Calculated properties

Formula & Symmetry & System & experiment & Theory & Remark & Result \\
\hline
ClIIn$_8$La$_6$ & I4/m, #87 & - & - & r2SCAN+D4 & doubtful: it includes the strain energy of another functional's geometry & energy of mixing from La3In4Cl and La3In4I in the I4/mcm structure -7.866 meV/atom \\
Al4As3P & P-43m & - & - & PET-OMat-S (machine-learned potential) & - & volume 23 Å³/atom \\
zinc-blende AlAs & F-43m & neutral As vacancy, 54-atom cell, As-rich & - & SevenNet-l3i5 (machine-learned potential) & - & formation energy 3.6 eV \\
Mg$_5$O$_6$Zn & Cmmm, #65 & neutral vacancy on the O sublattice (site 4 of 4), periodic cell with 24 atoms & - & DFT-r2SCAN & - & mean outward shift of the defect site's first shell of neighbours -0.035 Å; largest shift of a host atom 0.279 Å \\
CdCl2-type cobalt chloride & R$\bar{3}$m, #166 & - & - & LDA (VWN) & - & net magnetic moment 1.0 μB/atom \\
Ga$_2$InO$_6$Sc & R3, #146 & Sn substituting for Ga (site 2 of 2), doped with 25% tin & - & PW91 & - & calculated widest gap near the Fermi level 1.864 eV; calculated gap between filled and empty levels 0.000 eV \\
15R-silicon carbide & - & - & a = 3.08, c = 37.7 Å (15-layer polytype) & DFT-PBEsol & - & lattice constant a 3.078 Å; lattice constant c 37.77 Å \\
InTe & P63/mmc & sheet, 1 layer & - & PBE+D3(BJ) & - & hole mass (harmonic mean over directions) 3.280 m_e \\
SeTeW & - & neutral Te-on-Se antisite defect in a sheet, periodic cell with 36 atoms & - & DFT-HSE06 & - & calculated widest gap near the Fermi level 1.873 eV; calculated gap between filled and empty levels 1.873 eV \\
MnP-type NiSi & Pnma & (100) surface, 5.1 Å film & - & DFT-PBEsol & - & density of states within about 0.2 eV of the Fermi level 0.739 states/eV per atom \\
In3Ga2As5 & Cm & neutral Li interstitial, 30-atom cell, from the pure elements & - & MACE-MPA-0 (machine-learned potential) & - & formation energy -0.4 eV \\
Al$_3$Co$_2$Ru & P$\bar{3}$m1, #164 & - & - & AM05 & - & calculated band gap 0.0 eV \\